Simulation summary

- InTe, atomically thin sheet: LDA IP 5.64 eV
- (010)-oriented AlBN₂ surface (No. 26), 20.1 Å thick layer: GGA-PBE IP 5.22 eV
- (112̄0)-oriented wurtzite InSb surface (No. 186), 11.7 Å thick layer: PBE+D3 IP 4.62 eV; vs measured: InSb (F-43m): ionisation energy = 4.77 eV
- monoclinic GaTe (No. 12), atomically thin sheet, 1 monolayer: LDA IP 5.11 eV; vs measured: GaTe (C2/m): ionisation energy = 4.95 eV
- GeSe2 (Fdd2), (100) surface, 9.8 Å film: GGA-PBE IP 5.45 eV
- WSSe (No. 44), atomically thin sheet, 1 monolayer: LDA IP 5.69 eV
- GaAlN2 (P-4m2), (100) surface, 4.7 Å film: PBE0@PBE IP 6.63 eV
- GeSSe (P3m1), sheet, 1 layer: LDA (remark: doubtful) IP 5.62 eV
- Mo₂S₂SeTe (No. 6), atomically thin sheet, layer count 2: HSE06@PBE (remark: doubtful) IP 4.52 eV
- InGaSe2 (R3m), sheet, 1 layer: HSE06@PBE (remark: doubtful) IP 6.49 eV
- (001)-oriented NaCl-type TlI surface, 7.1 Å thick layer: SCAN IP 5.68 eV; vs measured: TlI (Cmcm): ionisation energy = 5.6 eV (photoelectric emission)
- (112̄0)-oriented Al₂InN₃ surface (No. 156), 4.9 Å thick layer: HSE06@PBE IP 5.90 eV
- Bi₂Sb₂SeTeS₄, atomically thin sheet: PBE0@PBE (remark: doubtful) IP 6.10 eV
- (101̄0)-oriented wurtzite InN surface (No. 186), 6.1 Å thick layer: HSEsol IP 5.75 eV
- 1T-SnSSe, atomically thin sheet, 1 monolayer: PBE+D3 (remark: doubtful) IP 6.25 eV
- Sb2S3 (R-3m), sheet, 3 layers: PBE+D3 IP 5.61 eV
- (100)-oriented GeSiN₂O surface (No. 4), 19.2 Å thick layer: GGA-PBE IP 6.95 eV
- AlGaO₃, mercury substitutional on gallium (Hg_{Ga}) in a sheet, substituted fraction x = 1/7: r2SCAN+rVV10 (remark: doubtful) IP 8.58 eV
- (112̄0)-oriented ordered Hg₀.₄Zn₀.₆S surface (No. 160), 3.9 Å thick layer: r²SCAN IP 6.07 eV
- (110)-oriented zinc-blende BP surface (No. 216), 6.4 Å thick layer: GGA-PBEsol IP 5.78 eV
- (010)-oriented In₃PSb₂ surface (No. 44), 6.7 Å thick layer: LDA IP 4.93 eV
- (100)-oriented ZnMg₅O₆ surface (No. 12), 12.8 Å thick layer: GGA-PBE IP 5.08 eV
- CdCl₂ (No. 166), atomically thin sheet, 1 monolayer: HSE06@PBE IP 8.92 eV
- InBi₂SbS₂Te₄ (No. 6), atomically thin sheet, 1 monolayer: r2SCAN+D4 (remark: doubtful) IP 5.35 eV
- (010)-oriented V₂CaO₆ surface (No. 12), 7.3 Å thick layer: GGA-PBE IP 7.22 eV
- ScAlO3 (R3c), (11-20) surface, 5.1 Å film: GGA-PBEsol IP 6.48 eV
- BiSbSeTe₂ (No. 160), atomically thin sheet, layer count 2: r2SCAN+rVV10 (remark: doubtful) IP 5.65 eV
- Sb₂Se₃ (No. 62), atomically thin sheet, 1 monolayer: RPBE+D3(BJ) IP 5.24 eV; vs measured: Sb2Se3 (orthorhombic, Pbnm setting, Pnma): ionisation energy = 5.13 eV ((100) face, XPS valence band edge and secondary electron cut-off)
- SiO₂, slab model of the (0001) surface, around 9 angstroms thick, outermost oxygen swapped out for selenium: GGA-PBE IP 6.41 eV
- SbPO₄ (No. 11), atomically thin sheet, 1 monolayer: PBE+D3(BJ) IP 6.68 eV
- Sc2AlN3 (I4/mmm), (110) surface, 11.0 Å film: LDA IP 4.01 eV
- AlSb (F-43m), (110) surface, 19.8 Å film: HSE06@PBE IP 5.13 eV; vs measured: ionisation energy = 5.22 eV ((110) face)